Calculated properties

HSE06 run on orthorhombic CdZn4S5 [No. 44] finished: calculated direct gap Eg,dir = 2.896 eV; vs observed: CdZn4S5 (alloy, F-43m): band gap 3.25 eV (film, 190 nm, optical absorption)